Simulation summary

Within r2SCAN+rVV10, LiAgV2O4F4 (No. 13) is found to have a calculated min. direct gap of 1.93 eV.

CdV2O6 (Pnma) was studied in hybrid DFT (HSE06), where its calculated min. direct gap equals 3.80 eV.

Within r2SCAN+rVV10, InGaTeSe (No. 187) is found to have a calculated min. direct gap of 0.66 eV.

Within hybrid DFT (HSE06), Ca3In2Cl8 (No. 166) is found to have a calculated min. direct gap of 4.77 eV.

gadolinium zirconate pyrochlore was studied in hybrid DFT (HSE06), where its calculated min. direct gap equals 4.66 eV.

BiCuTe2 (P3m1) was studied in r2SCAN+rVV10, where its calculated min. direct gap equals 0.74 eV.

TbInGe2O7 (No. 15) was studied in hybrid DFT (HSE06) (remark: 4f levels left out), where its calculated min. direct gap equals 4.69 eV.

Within HSE06+D3, lead diiodide (No. 164) is found to have a calculated min. direct gap of 2.80 eV, a calculated band gap with SOC of 1.91 eV, a crystallographic density Dx of 6.35 g/cm³ and a signed distance to the hull of all other phases (positive above) of -673 meV/atom. When it is measured, the band gap is 2.5 eV (earlier measurements by other methods), the band gap is 2.32 eV (hexagonal, 298 K) and the density is 6.12 g/cm³ (specific gravity).

CaY2Te4 (P2/m) was studied in hybrid DFT (HSE06), where its calculated min. direct gap equals 1.23 eV and its calculated band gap with SOC equals 0.92 eV.

Tl3SiTe3 (No. 2) was studied in hybrid DFT (HSE06), where its calculated min. direct gap equals 1.46 eV and its calculated band gap with SOC equals 1.24 eV.

Within hybrid DFT (HSE06), Cu2GaAlSe4 (I-4) is found to have a calculated min. direct gap of 1.78 eV and a calculated band gap with SOC of 1.73 eV. Experiment gives CuAl0.5Ga0.5Se2 (alloy) a band gap of 2.21 eV (single crystal, 10 K, from A exciton series, wavelength-modulated reflectivity).

Within hybrid DFT (HSE06), Tl3(CO3)F (No. 176) is found to have a calculated min. direct gap of 3.91 eV and a calculated band gap with SOC of 3.33 eV.

thiogallate-type cadmium aluminum sulfide was studied in hybrid DFT (HSE06), where its calculated min. direct gap equals 3.99 eV, its calculated band gap with SOC equals 3.91 eV, its crystallographic density Dx equals 3.05 g/cm³ and its signed distance to the hull of all other phases (positive above) equals -34 meV/atom. Experiment gives it a band gap of 4.2 eV (tetragonal, approximate), a band gap of 3.94 eV (single crystal, 85 K, transmittance and reflectance) and a density of 3.06 g/cm³ (thiogallate).

Within HSE06+D3, Li2ZnSnTe4 (I-42m) is found to have a calculated min. direct gap of 1.53 eV, a calculated band gap with SOC of 1.15 eV, a crystallographic density Dx of 5.08 g/cm³ and a signed distance to the hull of all other phases (positive above) of 37 meV/atom.

Within hybrid DFT (HSE06), MgZrN2 (No. 141) is found to have a calculated min. direct gap of 1.58 eV.

BiSc3S6 (No. 11) was studied in hybrid DFT (HSE06), where its calculated min. direct gap equals 2.45 eV.

CuSi2P3 (No. 9) was studied in r2SCAN+rVV10, where its calculated min. direct gap equals 0.49 eV.

Within hybrid DFT (HSE06), TmCoO3 (Pnma) (remark: 4f levels left out) is found to have a calculated min. direct gap of 3.31 eV and a calculated band gap with SOC of 3.23 eV.

NiSi8As8S7 (No. 1) was studied in hybrid DFT (HSE06), where its calculated min. direct gap equals 1.06 eV.

Within r2SCANh, PbY2Te4 (No. 10) is found to have a calculated min. direct gap of 1.96 eV, a calculated band gap with SOC of 1.45 eV, a crystallographic density Dx of 5.90 g/cm³ and a signed distance to the hull of all other phases (positive above) of 29 meV/atom.

TlCu3Se2 (C2/m) was studied in r2SCANh, where its calculated min. direct gap equals 0.99 eV, its calculated band gap with SOC equals 0.68 eV, its crystallographic density Dx equals 7.73 g/cm³ and its signed distance to the hull of all other phases (positive above) equals -3 meV/atom.

Within hybrid DFT (HSE06), YBiTe3 (No. 160) is found to have a calculated min. direct gap of 1.45 eV and a calculated band gap with SOC of 0.17 eV.

zinc orthogermanate (No. 91) was studied in hybrid DFT (HSE06), where its calculated min. direct gap equals 3.75 eV, its calculated band gap with SOC equals 3.72 eV, its crystallographic density Dx equals 6.09 g/cm³ and its signed distance to the hull of all other phases (positive above) equals 25 meV/atom. In experiments on Zn2GeO4 (R-3), the band gap is 4.68 eV, the band gap is 4.4 eV (powder, diffuse reflectance) and the density is 4.823 g/cm³.

Ag2AlBS4 (No. 82) was studied in hybrid DFT (HSE06), where its calculated min. direct gap equals 3.41 eV.

Within hybrid DFT (HSE06), Rb2HgSnTe4 (No. 121) is found to have a calculated min. direct gap of 1.58 eV.

Ba7Sr5Mo4N16 (No. 4) was studied in hybrid DFT (HSE06), where its calculated min. direct gap equals 3.09 eV, its calculated band gap with SOC equals 3.07 eV, its crystallographic density Dx equals 5.23 g/cm³ and its signed distance to the hull of all other phases (positive above) equals -5 meV/atom.

Within hybrid DFT (HSE06), Gd4Si3S12 (P21/c) is found to have a calculated min. direct gap of 3.32 eV and a calculated band gap with SOC of 3.04 eV.

strontium dinitrate (No. 205) was studied in hybrid DFT (HSE06), where its calculated min. direct gap equals 5.88 eV and its calculated band gap with SOC equals 5.88 eV.

K2GeAs2 (No. 72) was studied in hybrid DFT (HSE06), where its calculated min. direct gap equals 1.69 eV.

Within hybrid DFT (HSE06), BiScSe3 (P21/m) is found to have a calculated min. direct gap of 1.89 eV and a calculated band gap with SOC of 0.86 eV.

silver bismuth tungstate (No. 12) was studied in hybrid DFT (HSE06), where its calculated min. direct gap equals 3.99 eV.

Within DFT (r2SCAN), Na2AlBO4 (No. 82) (treated as non-magnetic) is found to have a calculated min. direct gap of 5.62 eV.